{"compound": "Sn4SSeTe2", "space_group": "R3m, #160", "method": "BLYP", "computed energy band gap [eV]": 0.55}
{"compound": "AlAs", "system": "(111) biaxial strain, ε = +1%", "method": "PBEsol", "elastic strain energy [meV/atom]": 2.183, "mean in-plane stress σ∥ (positive = tensile) [GPa]": 1.534}
{"compound": "Ti2CuAg3", "space_group": "P-6m2, #187", "method": "HSE06", "volume per atom [Å³ per atom]": 16.2}
{"compound": "TiIr2Ga", "space_group": "I4/mmm, #139", "method": "PBEsol", "ρ(300 K) [uOhm cm]": 13.9}
{"compound": "Sb4GaNAs4", "space_group": "I-4, #82", "method": "WC", "computed energy band gap [eV]": 0.00}
{"compound": "In4SnS3", "space_group": "I4/mmm", "system": "on the lattice of In4GeS3", "method": "N12", "density of electronic states g(E) within roughly 0.2 eV on either side of the Fermi level [states/eV per atom]": 0.254}
{"compound": "MgCd4S2Se3", "space_group": "R3m, #160", "system": "uniaxial strain ∥ [0001]: -3%", "method": "r²SCAN", "lowest ω_opt(Γ) (< 0 if imaginary) [cm-1]": 25.34, "ε∞ (isotropic average)": 5.663, "orientationally averaged refractive index in the long-wavelength limit": 2.380}
{"compound": "wolframite-type InVO4", "space_group": "P2/c", "system": "-3% biaxial strain in the (001) plane", "method": "HSE06", "computed lowest direct bandgap [eV]": 3.005}
{"compound": "La4NiAl3", "space_group": "Pmm2, #25", "method": "r²SCAN", "density ρ [g/cm^3]": 5.205, "mean NN distance [Å]": 2.795, "a-axis lattice constant [Å]": 4.396, "unit cell dimension b [Å]": 4.692, "c lattice constant [Å]": 10.75, "mean bond length between the Al site and its 2 nearest neighbours [Å]": 2.569}
{"compound": "Cd3Zn2Se4Te", "space_group": "Imm2", "method": "SevenNet-l3i5 (machine-learned potential)", "bulk modulus B [GPa]": 46}
{"compound": "NaAuF2", "space_group": "P63/mmc, #194", "method": "TASK", "electron band mass [mₑ]": 0.90}
{"compound": "W2N", "space_group": "P63/mmc", "system": "+0.8% biaxial strain in the (0001) plane", "method": "PBEsol", "computed energy band gap [eV]": 0.00}
{"compound": "CaCo2GeP", "space_group": "I4mm, #107", "method": "r²SCAN", "density of electronic states g(E) within roughly 0.2 eV on either side of the Fermi level [states/eV per atom]": 0.588, "intraband plasma frequency ωp (isotropic average) [eV]": 3.670, "basal-plane Drude plasma energy ħω_p [eV]": 3.339, "ħω_p,c [eV]": 4.255, "mean ρ0 × λ over crystal directions [10⁻¹⁶ Ω m²]": 15.09, "in-plane ρλ product [10⁻¹⁶ Ω m²]": 16.21}
{"compound": "ScZrRhCu", "space_group": "F-43m, #216", "method": "r²SCAN", "a-axis lattice constant [Å]": 6.503, "density ρ [g/cm^3]": 7.309, "mean NN distance [Å]": 2.816, "minimum first-shell distance around Zr [Å]": 2.816, "longest center-to-vertex distance in the Zr coordination polyhedron [Å]": 2.816}
{"compound": "wurtzite GaAs", "system": "biaxially strained by -1.5% in the (11-20) plane, cell otherwise fixed", "experimental value": "unstrained GaAs (zincblende, F-43m): band gap 1.42 eV (300 K, spectroscopic ellipsometry)", "method": "optB88-vdW", "computed lowest direct bandgap [eV]": 0.555}
{"compound": "CaInAlCl4F2", "space_group": "C2", "method": "WC", "volume per atom [Å³ per atom]": 24.2}
{"compound": "Heusler Co2MnGa", "space_group": "Fm-3m, #225", "system": "(111) biaxial strain, ε = -1%", "experimental value": "unstrained Co2MnGa (L21, Fm-3m): ordered moment 3 μB (for Mn)", "method": "r²SCAN", "density of electronic states g(E) within roughly 0.2 eV on either side of the Fermi level [states/eV per atom]": 0.625, "average electron speed at the Fermi level [10⁵ m/s]": 2.286, "spin polarization near the Fermi level [%]": 23.51, "largest local magnetic moment (spin contribution) [μB]": 2.963, "elastic strain energy [meV/atom]": 3.120, "mean in-plane stress σ∥ (positive = tensile) [GPa]": -4.736}
{"compound": "Hg2Zn3S4Se", "space_group": "R3m, #160", "method": "Stillinger-Weber (force field)", "lowest ω_opt(Γ) (< 0 if imaginary) [cm-1]": 36.71}
{"compound": "Ta5Mo3", "space_group": "Im-3m, #229", "method": "PBEsol", "ρ(300 K) [uOhm cm]": 10.5}
{"compound": "Co2N", "space_group": "Pnnm, #58", "system": "[010]–[100] shear strain: +1.8%", "method": "r²SCAN", "lowest ω_opt(Γ) (< 0 if imaginary) [cm-1]": 119.5}
{"compound": "ordered Mg0.75Cd0.25O", "space_group": "Imm2, #44", "method": "HSE06+BSE", "refractive index at 589 nm including excitonic effects": 1.924}
{"compound": "Cu2As", "space_group": "P4/nmm", "method": "mBEEF", "density of electronic states g(E) within roughly 0.2 eV on either side of the Fermi level [states/eV per atom]": 0.326}
{"compound": "Rb3K3OS2", "space_group": "Fmm2", "method": "BEEF-vdW", "electron band mass [mₑ]": 0.34}
{"compound": "MgAg2Al2", "space_group": "C2/m, #12", "system": "biaxially strained by +3.6% in the (001) plane, cell otherwise fixed", "method": "PBEsol", "density of electronic states g(E) within roughly 0.2 eV on either side of the Fermi level [states/eV per atom]": 0.250, "mean in-plane stress σ∥ (positive = tensile) [GPa]": 6.582}
{"compound": "Na2SrSnS4", "space_group": "I-42m", "method": "LDA+SOC", "remark": "doubtful: it includes the strain energy of another functional's geometry", "heat of formation [eV per atom]": -1.24}
{"compound": "Na2TiSe3", "space_group": "Imm2, #44", "system": "using the Ag2TiSe3 cell parameters", "method": "r²SCAN", "remark": "without LO-TO splitting", "highest-frequency Γ mode without LO–TO splitting [cm-1]": 397}
{"compound": "HfTeF2", "space_group": "R3m, #160", "method": "r²SCAN", "computed energy band gap [eV]": 1.68}
{"compound": "Cu2TlAlS4", "space_group": "I-42m, #121", "method": "PBEsol", "remark": "doubtful: two programs disagree under PBEsol", "in-plane (⊥ c) lattice thermal conductivity at 300 K [W m-1 K-1]": 6.995}
{"compound": "GeMoCSn", "space_group": "P-4m2", "method": "PBEsol", "density of electronic states g(E) within roughly 0.2 eV on either side of the Fermi level [states/eV per atom]": 0.497}
{"compound": "MgHg2S3", "space_group": "Imm2", "method": "PET-OMat-S (machine-learned potential)", "lowest ω_opt(Γ) (< 0 if imaginary) [cm-1]": 28.78, "orientation-averaged phonon thermal conductivity at 300 K [W m-1 K-1]": 1.352, "mean phonon thermal conductivity κph at 300 K, excluding phonon-isotope scattering [W m-1 K-1]": 1.366}
{"compound": "ordered Si0.5Ge0.5", "space_group": "Fmmm, #69", "system": "under 3 GPa", "method": "r²SCAN", "a-axis lattice constant [Å]": 3.877, "unit cell dimension b [Å]": 9.363, "c lattice constant [Å]": 9.595, "density ρ [g/cm^3]": 3.841, "mean NN distance [Å]": 2.361, "minimum first-shell distance around Ge [Å]": 2.396}
{"compound": "CrPt2Pd", "space_group": "P4/mmm, #123", "method": "PBEsol", "density of electronic states g(E) within roughly 0.4 eV on either side of the Fermi level [states/eV per atom]": 1.125, "spin polarization near the Fermi level [%]": 56.79, "highest phonon frequency at q = 0 for the cell used in the calculation [cm-1]": 246.4, "largest local magnetic moment (spin contribution) [μB]": 2.682}